| Formula | Space group | Case | Functional | Remark | Result | experiment |
|---|---|---|---|---|---|---|
| manganese | No. 217 | substitutional Zn impurity (ZnMn) (site 3 of 4), 1/29 substitution | PBEsol | doubtful: the cells may be in different spin or electronic states, so their differences needn't come from the stated change | total spin moment per cell 4.099 μB; largest on-site spin moment 2.216 μB | - |
| AgCuInGaSe4 | No. 82 | Zn-on-Cu substitution (ZnCu), 1/4 substitution | r2SCAN | - | calculated largest gap near EF 0.238 eV; calculated gap between the highest occupied and lowest unoccupied levels 0.000 eV | - |
| intermetallic CoNi2Al4 | No. 12 | - | SOGGA | - | near-Fermi-level density of states (DOS, window half-width ≈ 0.2 eV) 0.364 states/eV per atom | - |
| D022 tantalum trialuminide | No. 139 | - | optB86b-vdW | - | near-Fermi-level density of states (DOS, window half-width ≈ 0.4 eV) 0.182 states/eV per atom | - |
| intermetallic Hf2PtAu(001) surface | No. 11 | slab thickness = 12.6 Å | LDA | - | workfunction 2.99 eV | - |
| platinum germanide Pt8Ge | No. 139 | - | r2SCAN+SOC | - | near-Fermi-level density of states (DOS, window half-width ≈ 0.2 eV) 0.961 states/eV per atom | - |
| tantalum aluminum carbide Ta2AlC | No. 160 | (11-20) facet, slab thickness = 7.7 Å | PBEsol | - | surface formation energy 3.12 J m-2 | - |
| intermetallic Ru5Al6 | No. 12 | neutral Ru interstitial (Ru_{i}), supercell of 33 atoms | HISS | - | near-Fermi-level density of states (DOS, window half-width ≈ 0.4 eV) 0.402 states/eV per atom | - |
| yttrium niobium nitride YNbN2 | No. 194 | (11-20) facet, slab thickness = 7.9 Å | r2SCAN | - | mean nearest-neighbour (NN) spacing 2.151 angstrom; film thickness t from the outermost nuclear positions 6.788 angstrom; shortest interatomic distance d_min 1.960 angstrom | - |
| tetragonal BaTiO3 | P4mm | - | HSE06 | - | calculated largest gap near EF 3.311 eV; calculated gap between the highest occupied and lowest unoccupied levels 3.311 eV | band gap = 3.55 eV (polycrystal, optical band gap) |
| intermetallic YRhPdZn(110) surface | No. 216 | slab thickness = 4.5 Å | optB86b-vdW | doubtful: it includes the strain energy of another functional's geometry | surface formation energy 1.23 J m-2 | - |
| intermetallic CeNiGa | No. 189 | - | PBEsol | - | near-Fermi-level density of states (DOS, window half-width ≈ 0.4 eV) 1.980 states/eV per atom | - |
| RhIn2 | Fm-3m | (111) surface, 7.2 Å film | PBEsol | - | surface formation energy 0.98 J m-2 | - |
| HfNbSeTe3 | No. 6 | neutral Nb-site vacancy (VNb), supercell of 24 atoms | r2SCAN+D3(BJ) | - | near-Fermi-level density of states (DOS, window half-width ≈ 0.4 eV) 0.439 states/eV per atom | - |
| RuIr6Ni | P4/mmm | neutral Ir-on-Ni antisite, 32-atom cell, from the pure elements | PET-OMat-S (machine-learned potential) | - | formation enthalpy -0.20 eV | - |
| strontium calcium yttrium selenide SrCa2YSe4 | No. 10 | neutral Ca-site vacancy (VCa) (site 2 of 2), supercell of 32 atoms | HSE06 | - | near-Fermi-level density of states (DOS, window half-width ≈ 0.4 eV) 0.186 states/eV per atom | - |